{"formula": "Cu2 Hf3 Rh4 Zr3", "sg": "I4/mmm", "xc": "r²SCAN", "D_calc [g cm⁻³]": 10.79, "⟨dNN⟩ [Å]": 2.815, "lattice constant a [Å]": 4.643, "c [Å]": 19.24, "average distance d_avg from Hf to the 8 nearest atoms [Å]": 2.821, "average distance d_avg from Zr to the 8 nearest atoms [Å]": 2.821}
{"formula": "L12 CrNi3", "xc": "MEAM (force field)", "remark": "without LO-TO splitting", "highest-frequency Γ mode without LO–TO splitting [1/cm]": 276}
{"formula": "NiTi", "sg": "P21/m", "case": "+1% uniaxial strain along [100]", "xc": "r²SCAN", "electronic density of states near the Fermi level (within about 0.2 eV) [states/eV per atom]": 0.526, "Fermi velocity averaged over the Fermi surface [10⁵ m/s]": 2.706, "strain energy [meV/atom]": 0.671, "tension-positive uniaxial stress [GPa]": 1.248}
{"formula": "Mg2 O3 Zn1", "sg": "C2/c", "xc": "PET-OMat-S+D3(BJ) (machine-learned potential)", "Tr(κL)/3 at room temperature [W m⁻¹ K⁻¹]": 11.30, "directionally averaged lattice thermal conductivity at room temperature without isotope scattering [W m⁻¹ K⁻¹]": 11.55}
{"formula": "Si3GeSn2", "sg": "P3m1", "case": "-2.25% biaxial strain in the (0001) plane, other dimensions held", "xc": "HSE06", "⟨dNN⟩ [Å]": 2.444, "smallest first-neighbour distance of germanium [Å]": 2.451, "maximum first-shell Ge–neighbour separation r_max [Å]": 2.630}
{"formula": "Ca3 S2 Te1", "sg": "P-3m1", "xc": "r²SCAN", "D_calc [g cm⁻³]": 3.309, "⟨dNN⟩ [Å]": 2.933, "lattice constant a [Å]": 4.184, "c [Å]": 10.33, "Ca-site bond length averaged over the 6 nearest neighbours [Å]": 2.969}
{"formula": "Cd1 Pt1 V6", "sg": "Pm-3", "xc": "MACE-MPA-0 (machine-learned potential)", "remark": "without LO-TO splitting", "highest-frequency Γ mode without LO–TO splitting [1/cm]": 217}
{"formula": "As1 I1 Te1", "sg": "P3m1", "xc": "HSE06+D3(BJ)", "theoretical smallest direct gap [eV]": 1.550}
{"formula": "In3GaP4", "sg": "P-4m2", "xc": "r²SCAN+SOC", "volume [A^3/atom]": 24}
{"formula": "Co1 In1 Mg2 Zn2", "sg": "C2/m", "xc": "r²SCAN", "D_calc [g cm⁻³]": 5.893, "⟨dNN⟩ [Å]": 2.670, "lattice constant a [Å]": 8.879, "lattice constant b [Å]": 5.083, "c [Å]": 5.196, "conventional-cell β [deg]": 121.9}
{"formula": "Mg2 Nb2 S7", "sg": "C2/m", "xc": "PET-OMat-S (machine-learned potential)", "volume [A^3/atom]": 25}
{"formula": "B2 PdCu", "case": "(111) in-plane biaxial strain of -1.5%", "xc": "HISS", "theoretical energy gap [eV]": 0.0, "experimental value": "unstrained PdCu (Pm-3m): band gap 0 eV (metallic, no gap)"}
{"formula": "Ag3 K1 Na2 P1 Sb1", "sg": "R3m", "xc": "PET-OMAD-S (machine-learned potential)", "polycrystalline shear modulus in the Voigt-Reuss-Hill approximation [GPa]": 13.15, "aggregate Young's modulus Y (VRH) [GPa]": 34.31, "elastic modulus C11 [GPa]": 50.52, "elastic modulus C12 [GPa]": 20.91, "elastic modulus C13 [GPa]": 19.24, "elastic modulus C33 [GPa]": 44.39}
{"formula": "Ag2 La1 Pt3", "sg": "Cmmm", "xc": "MACE-MPA-0 (machine-learned potential)", "lowest zone-center optical phonon frequency (negative if imaginary) [1/cm]": 28.98}
{"formula": "Pt3 Ta1", "sg": "P4/mmm", "xc": "optB88-vdW", "lowest zone-center optical phonon frequency (negative if imaginary) [1/cm]": 72.79}
{"formula": "C1 Mg1 Sc2", "sg": "R-3m", "xc": "vdW-DF3-opt1", "electronic density of states near the Fermi level (within about 0.2 eV) [states/eV per atom]": 0.787, "Fermi velocity averaged over the Fermi surface [10⁵ m/s]": 2.555}
{"formula": "C2 Ge1 Si1", "sg": "P-4m2", "xc": "GLLB-SC", "theoretical energy gap [eV]": 2.6}
{"formula": "Fe3 Mo1 Si2", "sg": "P4/mmm", "case": "+1.6% uniaxial deformation along [001], cell otherwise fixed", "xc": "MS-B86bl", "electronic density of states near the Fermi level (within about 0.2 eV) [states/eV per atom]": 0.443, "strain energy [meV/atom]": 3.936, "tension-positive uniaxial stress [GPa]": 7.106}
{"formula": "Ba1 Cu1 Mg2", "sg": "R3m", "case": "with the lattice vectors of BaMg2Au", "xc": "SCAN", "electronic density of states near the Fermi level (within about 0.2 eV) [states/eV per atom]": 0.667, "Fermi velocity averaged over the Fermi surface [10⁵ m/s]": 4.989}
{"formula": "C1 Mo1 N3 Zr3", "sg": "Amm2", "xc": "rMS-RPBEl", "theoretical energy gap [eV]": 0.0}
{"formula": "Co3 Ga1 Mg2", "sg": "R-3m", "xc": "HSE06", "magnetic moment per atom [μB/atom]": 1.0}
{"formula": "As1 I1 Ra2", "sg": "R-3m", "case": "-2% [11-20] uniaxial strain", "xc": "r²SCAN+D3(BJ)", "strain energy [meV/atom]": 1.864, "tension-positive uniaxial stress [GPa]": -0.656}
{"formula": "C1 Hf1 Sn1 Zr1", "sg": "P-6m2", "xc": "HSE06", "theoretical energy gap [eV]": 0.0}
{"formula": "N3 Ru5 W1", "sg": "P3m1", "xc": "r²SCAN", "volume [A^3/atom]": 11}